Calculated properties

## SrNb2O4 (space group Pmm2, no. 25)
r2SCAN results
magnetization M: 0.0 μB/atom

## BiScTeO6 (space group P-31c, no. 163)
r2SCAN results
magnetization M: 0.0 μB/atom

## CaBi2S4 (space group R-3m, no. 166)
HSE06 results
magnetization M: 0.0 μB/atom

## RhPtP4 (space group P21/c, no. 14)
r2SCAN results
magnetization M: 0.0 μB/atom

## Ta6W7InSb2 (space group P4/mmm, no. 123)
r2SCAN results
magnetization M: 0.0 μB/atom

## MgPdPtPb (space group Cmcm, no. 63)
PBEsol results
magnetization M: 0.0 μB/atom

## La2BiO2 (space group P21/c)
r2SCAN results
magnetization M: 0.0 μB/atom

## Sc2WO6 (space group P321, no. 150)
r2SCAN results
magnetization M: 0.0 μB/atom

## Li3Ti6B14 (space group R-3m, no. 166)
r2SCAN results
magnetization M: 0.0 μB/atom

## Cd2ZnGaSbTe3 (space group Pmn21, no. 31)
r²SCAN+rVV10 results
magnetization M: 0.0 μB/atom

## Mg3Rh4Tl2H (space group I4/mmm)
PBEsol results
magnetization M: 0.0 μB/atom

## CsRu2Sb2 (space group I4/mmm, no. 139)
r²SCAN+rVV10 results
magnetization M: 0.0 μB/atom

## vanadium hemicarbide (V2C) (space group P-3m1, no. 164)
PBEsol results
magnetization M: 0.0 μB/atom

## KBa3Ag4 (space group Pmm2, no. 25)
r²SCAN+rVV10 results
magnetization M: 0.0 μB/atom

## CsK5B12O20Br2 (space group Pm)
PBE0 results
magnetization M: 0.0 μB/atom

## Nb12BeAl4BC6 (space group P-6)
r2SCAN results
magnetization M: 0.0 μB/atom

## tetragonal SrTiO3 (space group I4/mcm)
r²SCAN+U results
magnetization M: 0.0 μB/atom

## Tl2Mg2S3 (space group R-3m, no. 166)
r2SCAN results
magnetization M: 0.0 μB/atom

## InGaTe2 (space group Cm, no. 8)
r2SCAN results
magnetization M: 0.0 μB/atom

## Ca4(CN2)N2 (space group Pnma)
HSE06 results
magnetization M: 0.0 μB/atom

## Y2NiN (space group Cmcm)
r2SCAN results
magnetization M: 0.0 μB/atom

## KPd4As2 (space group R-3m, no. 166)
r2SCAN results
magnetization M: 0.0 μB/atom

## Mn15ReN16 (space group Im-3m)
r2SCAN results
magnetization M: 0.1 μB/atom

## MnNiAl2 (space group R-3m)
r2SCAN results
remark: the magnetic order is undecided
magnetization M: 0.0 μB/atom
experiment: Ni0.5Mn0.5Al (alloy, Pm-3m): saturation moment per atom = 0.385 μB (4 K, vibrating sample magnetometry)